DFT results

Fe6CoPt (space group P4/mmm), -0.8% biaxial strain in the (100) plane / PBEsol / length of lattice vector c: 5.712 Å / ρ_calc: 10.48 g/cm^3 / mean nearest-neighbour distance: 2.441 Å / min. Pt–1NN distance: 2.510 Å / longest Pt–neighbour distance in the first coordination sphere: 2.529 Å / (100) out-of-plane strain: 0.644 %
Ba2TiSnO6 (space group P4/mmm), uniaxial strain ε = +1.5% along [100] / PBEsol / length of lattice vector c: 8.068 Å / ρ_calc: 6.608 g/cm^3 / mean nearest-neighbour distance: 2.166 Å / min. Ti–1NN distance: 1.940 Å / longest Ti–neighbour distance in the first coordination sphere: 2.064 Å / average Poisson strain: -0.360 %
ordered Hf0.2Zr0.8O2 (space group I4/m), ε_biax = +1% in the (100) plane / PBE / length of lattice vector c: 5.163 Å / ρ_calc: 6.902 g/cm^3 / mean nearest-neighbour distance: 2.212 Å / min. O–1NN distance: 2.207 Å / longest O–neighbour distance in the first coordination sphere: 2.237 Å / (100) out-of-plane strain: -0.670 %
TiCrCo2Sb2 (space group R3m), +1.5% uniaxial strain along [11-20] / PBEsol / length of lattice vector c: 19.91 Å / ρ_calc: 7.877 g/cm^3 / mean nearest-neighbour distance: 2.468 Å / min. Cr–1NN distance: 2.463 Å / longest Cr–neighbour distance in the first coordination sphere: 2.549 Å / average Poisson strain: -0.438 %
Mn3IrN (space group P-4m2), -0.8% uniaxial strain along [100] / PBE / length of lattice vector c: 3.865 Å / ρ_calc: 10.74 g/cm^3 / mean nearest-neighbour distance: 2.071 Å / min. Mn–1NN distance: 1.921 Å / longest Mn–neighbour distance in the first coordination sphere: 1.938 Å / average Poisson strain: 0.171 %
EuSrVO4 (space group I4mm), uniaxial strain ε = -2% along [100] / PBEsol / length of lattice vector c: 12.46 Å / ρ_calc: 6.714 g/cm^3 / mean nearest-neighbour distance: 2.064 Å / min. V–1NN distance: 1.853 Å / longest V–neighbour distance in the first coordination sphere: 2.046 Å / average Poisson strain: 0.520 %
NaGa4 (space group I4/mmm), ε_biax = -1.2% in the (001) plane / PBEsol (remark: doubtful) / length of lattice vector c: 11.31 Å / mean nearest-neighbour distance: 2.677 Å / longest Na–neighbour distance in the first coordination sphere: 3.507 Å; vs measured: unstrained NaGa4 (I4/mmm): a = 4.23, c = 11.272 Å (diffraction)
Ti2CS2 (space group I4/mmm) / r²SCAN+D3(BJ) (remark: doubtful) / length of lattice vector c: 10.65 Å
SrPdO2 (space group P4/mmm), ε_biax = -1% in the (100) plane / PBEsol / length of lattice vector c: 3.356 Å / ρ_calc: 6.864 g/cm^3 / mean nearest-neighbour distance: 2.163 Å / min. O–1NN distance: 2.002 Å / longest O–neighbour distance in the first coordination sphere: 2.035 Å / (100) out-of-plane strain: 0.656 %
InSc2AlN4 (space group P-4m2), uniaxial strain ε = -2.25% along [100] / PBE / length of lattice vector c: 9.672 Å / ρ_calc: 4.327 g/cm^3 / mean nearest-neighbour distance: 2.050 Å / min. Al–1NN distance: 1.952 Å / longest Al–neighbour distance in the first coordination sphere: 1.972 Å / average Poisson strain: 0.771 %
ordered Sn0.2Si0.3Ge0.5 (space group R3m), uniaxial strain ε = -1.5% along [1-100] / PBE / length of lattice vector c: 50.94 Å / ρ_calc: 4.577 g/cm^3 / mean nearest-neighbour distance: 2.472 Å / min. Ge–1NN distance: 2.436 Å / longest Ge–neighbour distance in the first coordination sphere: 2.594 Å / average Poisson strain: 0.345 %
ordered Hf0.5Zr0.5O2 (space group P-4m2), ε_biax = -3% in the (100) plane / r²SCAN / length of lattice vector c: 5.059 Å / ρ_calc: 8.557 g/cm^3 / mean nearest-neighbour distance: 2.067 Å / min. Zr–1NN distance: 2.051 Å / longest Zr–neighbour distance in the first coordination sphere: 2.107 Å / (100) out-of-plane strain: 2.461 %
BaCuSb (space group P63/mmc), at 1 GPa / r²SCAN (remark: doubtful) / length of lattice vector c: 9.500 Å; vs measured: BaCuSb (BeZrSi type, P63/mmc) at ambient pressure: a = 4.614, c = 9.412 Å
Li8SnO6 (space group R-3), ε_biax = +1% in the (10-10) plane / PBEsol / length of lattice vector c: 15.43 Å / ρ_calc: 3.371 g/cm^3 / mean nearest-neighbour distance: 1.930 Å / min. O–1NN distance: 1.878 Å / longest O–neighbour distance in the first coordination sphere: 2.133 Å / (10-10) out-of-plane strain: -0.615 %; vs measured: unstrained Li8SnO6 (R-3): a = 5.46, c = 15.28 Å (X-ray diffraction)
TaVN2 (space group P-6m2), ε_biax = +2.4% in the (10-10) plane / PBE / length of lattice vector c: 5.678 Å / ρ_calc: 10.53 g/cm^3 / mean nearest-neighbour distance: 2.143 Å / min. Ta–1NN distance: 2.219 Å / longest Ta–neighbour distance in the first coordination sphere: 2.249 Å / (10-10) out-of-plane strain: -1.144 %
RhCo (space group P-6m2), ε_biax = -2.4% in the (10-10) plane / PBEsol / length of lattice vector c: 4.038 Å / ρ_calc: 11.27 g/cm^3 / mean nearest-neighbour distance: 2.520 Å / min. Rh–1NN distance: 2.520 Å / longest Rh–neighbour distance in the first coordination sphere: 2.640 Å / (10-10) out-of-plane strain: 1.811 %
Sr2TiRuO6 (space group I4/m), +1% biaxial strain in the (100) plane / PBE / length of lattice vector c: 7.963 Å / ρ_calc: 5.630 g/cm^3 / mean nearest-neighbour distance: 2.127 Å / min. Sr–1NN distance: 2.748 Å / longest Sr–neighbour distance in the first coordination sphere: 2.858 Å / (100) out-of-plane strain: -0.761 %
ordered Ta0.5Nb0.5Co3 (space group P-6m2), uniaxial strain ε = -1.5% along [11-20] / PBE / length of lattice vector c: 4.157 Å / ρ_calc: 10.96 g/cm^3 / mean nearest-neighbour distance: 2.460 Å / min. Ta–1NN distance: 2.545 Å / longest Ta–neighbour distance in the first coordination sphere: 2.603 Å / average Poisson strain: 0.413 %
MoSiC2 (space group P63mc), ε_biax = +1% in the (10-10) plane / PBEsol / length of lattice vector c: 11.23 Å / ρ_calc: 5.278 g/cm^3 / mean nearest-neighbour distance: 1.931 Å / min. Si–1NN distance: 1.872 Å / longest Si–neighbour distance in the first coordination sphere: 1.962 Å / (10-10) out-of-plane strain: -0.692 %
Rh2O3 (space group R-3c), +1% biaxial strain in the (10-10) plane / PBEsol / length of lattice vector c: 14.04 Å / ρ_calc: 7.885 g/cm^3 / mean nearest-neighbour distance: 2.035 Å / min. O–1NN distance: 2.035 Å / longest O–neighbour distance in the first coordination sphere: 2.079 Å / (10-10) out-of-plane strain: -1.092 %; vs measured: unstrained Rh2O3 (corundum type, R-3c): a = 5.11, c = 13.82 Å; unstrained Rh2O3 (rhombohedral, R-3c): density 8.2 g/cm³
ordered W0.5Mo0.5O3 (space group I4/mmm), ε_biax = +1.5% in the (100) plane / PBEsol / length of lattice vector c: 15.45 Å / ρ_calc: 5.588 g/cm^3 / mean nearest-neighbour distance: 1.876 Å / min. W–1NN distance: 1.848 Å / longest W–neighbour distance in the first coordination sphere: 1.960 Å / (100) out-of-plane strain: -1.167 %
FeCo4 (space group I4/mmm), uniaxial strain ε = -2% along [100] / PBEsol / length of lattice vector c: 17.75 Å / ρ_calc: 9.271 g/cm^3 / mean nearest-neighbour distance: 2.403 Å / min. Co–1NN distance: 2.403 Å / longest Co–neighbour distance in the first coordination sphere: 2.513 Å / average Poisson strain: 0.532 %
AuCrS2 (space group P-3m1) / PBE (remark: doubtful) / length of lattice vector c: 6.144 Å
NbRu2Al (space group P4/mmm), uniaxial strain ε = -1.2% along [100] / PBE / length of lattice vector c: 6.117 Å / ρ_calc: 9.089 g/cm^3 / mean nearest-neighbour distance: 2.664 Å / min. Nb–1NN distance: 2.694 Å / longest Nb–neighbour distance in the first coordination sphere: 2.694 Å / average Poisson strain: 0.335 %
ordered Si1.5Ge0.5C (space group Cm), ε_biax = -1.6% in the (001) plane / PBEsol (remark: doubtful) / length of lattice vector c: 7.107 Å / longest C–neighbour distance in the first coordination sphere: 2.133 Å / (001) out-of-plane strain: 1.350 %
TiO2 (space group P6222), ε_biax = +1% in the (10-10) plane / PBE / length of lattice vector c: 6.387 Å / ρ_calc: 2.178 g/cm^3 / mean nearest-neighbour distance: 1.824 Å / min. O–1NN distance: 1.823 Å / longest O–neighbour distance in the first coordination sphere: 1.828 Å / (10-10) out-of-plane strain: -1.301 %; vs measured: unstrained TiO2 (rutile, P42/mnm): density 4.2 g/cm³
LiAg3Cl2Br2 (space group P4mm), +2% uniaxial strain along [100] / PBE / length of lattice vector c: 11.26 Å / ρ_calc: 5.060 g/cm^3 / mean nearest-neighbour distance: 2.691 Å / min. Cl–1NN distance: 2.453 Å / longest Cl–neighbour distance in the first coordination sphere: 2.863 Å / average Poisson strain: -0.819 %
MgTaNbO6 (space group P-421m), ε_biax = +3% in the (100) plane / PBEsol / length of lattice vector c: 9.440 Å / ρ_calc: 6.230 g/cm^3 / mean nearest-neighbour distance: 2.005 Å / min. Mg–1NN distance: 2.088 Å / longest Mg–neighbour distance in the first coordination sphere: 2.166 Å / (100) out-of-plane strain: -3.290 %
La3Ti2AlO9 (space group P4/mmm), ε_biax = -1% in the (100) plane / r²SCAN / length of lattice vector c: 11.55 Å / ρ_calc: 6.519 g/cm^3 / mean nearest-neighbour distance: 2.068 Å / min. O–1NN distance: 1.827 Å / longest O–neighbour distance in the first coordination sphere: 2.004 Å / (100) out-of-plane strain: 0.689 %
ordered Mg0.5Zn0.5O (space group R3m), ε_biax = +2% in the (10-10) plane / PBE / length of lattice vector c: 16.23 Å / ρ_calc: 4.032 g/cm^3 / mean nearest-neighbour distance: 2.005 Å / min. Mg–1NN distance: 1.992 Å / longest Mg–neighbour distance in the first coordination sphere: 2.015 Å / (10-10) out-of-plane strain: -1.911 %
corundum-type In2O3 (space group R-3c), +1% biaxial strain in the (10-10) plane / PBE / length of lattice vector c: 14.92 Å / ρ_calc: 6.869 g/cm^3 / mean nearest-neighbour distance: 2.161 Å / min. In–1NN distance: 2.161 Å / longest In–neighbour distance in the first coordination sphere: 2.306 Å / (10-10) out-of-plane strain: -0.891 %; vs measured: unstrained In2O3 (rhombohedral, R-3c): density 7.31 g/cm³; unstrained In2O3 (α, corundum, R-3c): a = 5.487, c = 14.51 Å
CuBr-IV (space group P4/nmm), ε_biax = +0.75% in the (001) plane / PBE+D3(BJ) (remark: doubtful: the cell may not be fully relaxed) / length of lattice vector c: 5.742 Å / ρ_calc: 5.672 g/cm^3 / mean nearest-neighbour distance: 2.509 Å / min. Cu–1NN distance: 2.509 Å / (001) out-of-plane strain: 0.021 %; vs measured: unstrained CuBr (F-43m): density 5.1 g/cm³